Simulation summary

We ran PBEsol0 on a neutral Ne interstitial in K3YCl6 in R-3 (30-atom cell) (remark: doubtful: the cell, or its vacuum, may be too small for this result) and found that its computed largest spacing between adjacent energy levels near the Fermi level is 7.143 eV and its computed gap between the highest occupied and lowest unoccupied levels is 7.143 eV. We ran r²SCAN on the Ga_Zn defect in Zr4ZnInC2 in P-6m2 (on 1 of 4 sublattice sites) and found that its substitution energy E_sub is -1.00 eV. We ran HSE06 on the Gd_Ti defect in tausonite (strontium titanium trioxide) (dopant: Gd, 12.5%) (remark: doubtful) and found that its computed largest spacing between adjacent energy levels near the Fermi level is 2.892 eV. Experimentally, undoped SrTiO3 (perovskite, Pm-3m) has a band gap of 3.3 eV. We ran LAK on the P_Mg defect in ilmenite-type magnesium metagermanate in R-3 (on 1 of 8 sublattice sites) and found that its cell spin magnetic moment is 1 μ_B and its maximum site-projected spin moment is 0.397 μ_B. We ran DD-r²SCANH on a neutral In-on-Ga antisite in InGaF6 in P-31c (48-atom cell) and found that its computed largest spacing between adjacent energy levels near the Fermi level is 10.31 eV and its computed gap between the highest occupied and lowest unoccupied levels is 10.31 eV. We ran r²SCAN on the (010) surface of Sr2GaSbP in P21/m (t_film = 4.4 Å) and found that its CBM depth below vacuum is 3.36 eV. We ran BEEF-vdW on the Ca_Rb defect in RbICl in P-1 (on 1 of 10 sublattice sites) and found that its cell spin magnetic moment is 1.001 μ_B and its maximum site-projected spin moment is 0.327 μ_B. When the (010) surface of CsNa2F3 in Immm (t_film = 6.9 Å) is calculated with r²SCAN, the CBM depth below vacuum is 0.62 eV. We ran r²SCAN on Ca6Pt5Au in Immm and found that its average volume per atom is 21.2 A^3/atom. When the Cl_C defect (site 3 of 4) in Ta5Nb2C7 in R-3m (dopant: Cl, 14.3%) is calculated with GGA-PBEsol, the electronic DOS in a window of about ±0.4 eV centered on the Fermi energy is 0.323 states/eV per atom. We ran r²SCAN on BaTiRhP2 in I-4m2 (remark: doubtful: it includes the strain energy of another functional's geometry) and found that its ΔEf is -1.20 eV per atom. When Co3Pd2 in P3m1 is calculated with OFR2, the electronic DOS in a window of about ±0.4 eV centered on the Fermi energy is 0.950 states/eV per atom, the spin polarization near the Fermi level is -63.61 % and the maximum site-projected spin moment is 1.998 μ_B. When NaLiPb2S3 in Cm is calculated with WC, the ΔEf is -0.79 eV per atom. When LiCaUF8 in I-4 is calculated with SOGGA11-X (remark: doubtful), the computed largest spacing between adjacent energy levels near the Fermi level is 6.702 eV. We ran PBEsol+DMFT on the (110) surface of Hf5ZrCo4 in P4/mmm (t_film = 4.4 Å) and found that its computed energy band gap is 0.00 eV. We ran r²SCAN on a (010)-oriented slab of Hf2CuGe (thickness t ≈ 8 Å (ordered-cell indices), Zn substitution at the outermost Cu sites) and found that its electronic DOS in a window of about ±0.2 eV centered on the Fermi energy is 0.764 states/eV per atom. We ran rVV10 on the As_Se defect (site 9 of 9) in Ta4MoSSe9 in Cm (on 1 of 27 sublattice sites) and found that its electronic DOS in a window of about ±0.4 eV centered on the Fermi energy is 0.651 states/eV per atom. When I substituting for Te (site 3 of 4) in Cd5ZnS2Te4 in P1 (1 in 8) is calculated with HSE06, the computed largest spacing between adjacent energy levels near the Fermi level is 1.384 eV and the computed gap between the highest occupied and lowest unoccupied levels is 0.000 eV. When SnGe3 in I-42d is calculated with r²SCAN+SOC, the electronic DOS in a window of about ±0.4 eV centered on the Fermi energy is 0.031 states/eV per atom. When a neutral Te vacancy (site 1 of 5) in Pb5Sn3Te8 in Cmmm (32-atom cell) is calculated with optB86b-vdW, the computed largest spacing between adjacent energy levels near the Fermi level is 0.341 eV and the computed gap between the highest occupied and lowest unoccupied levels is 0.341 eV. When the Mg_Zn defect in ZrAgZn2 in Fm-3m (on 1 of 16 sublattice sites) is calculated with GGA-PBEsol, the substitution energy E_sub is 0.47 eV. When the Ti_Cu^{×} defect in Ti6CuZn in P4/mmm (32-atom supercell) is calculated with r²SCAN, the average outward relaxation of the first-neighbor shell around the defect is 0.013 Å and the maximum host-atom displacement Δr_max is 0.049 Å. When the Ni_Pt defect in CoPt2 in I4/mmm (on 1 of 18 sublattice sites) is calculated with GGA-PBEsol, the electronic DOS in a window of about ±0.4 eV centered on the Fermi energy is 1.075 states/eV per atom, the spin polarization near the Fermi level is -39.83 %, the cell spin magnetic moment is 24.47 μ_B and the maximum site-projected spin moment is 2.010 μ_B. We ran HSE12 on Y3AuZn2 in P-3m1 and found that its electronic DOS in a window of about ±0.2 eV centered on the Fermi energy is 0.504 states/eV per atom. When the Ag_i^{×} defect in Mg3Y3AuAgCu in P3 (27-atom cell, chemical potentials of the pure elements) is calculated with BLYP (remark: doubtful: it includes the strain energy of another functional's geometry), the defect formation enthalpy ΔHf is 1.60 eV. We ran HSE06 on the (010) surface of Y6RuRh5 in Cmmm (21.5 Å film) and found that its electronic DOS in a window of about ±0.2 eV centered on the Fermi energy is 0.420 states/eV per atom. When the (110) surface of AgAl8 in I4/mmm (12.1 Å film) is calculated with r²SCAN+SOC, the computed energy band gap is 0.00 eV. When the N_P^{×} defect (site 1 of 3) in Al3NP2 in P-4m2 (48-atom cell, chemical potentials of the pure elements) is calculated with r²SCAN, the defect formation enthalpy ΔHf is -0.98 eV. We ran r²SCAN on the Re_Ta defect in Ta2VO6 in P42/mnm (on 1 of 8 sublattice sites) (remark: not the ground state) and found that its a is 4.762 Å, its unit-cell parameter c is 9.033 Å and its volumetric strain based on volume per atom is -1.259 %. When Pd6Pt2ZnCd3 in I4mm is calculated with GGA-PBEsol, the Debye characteristic temperature from elastic data is 285.2 K. When the (100) surface of HfZrSn in P4/nmm (6.1 Å film) is calculated with r²SCAN, the electron work function is 3.95 eV. When a sheet of AcFBrI in R3m (3 layers) is calculated with LDA (VWN), the computed energy band gap is 3.27 eV.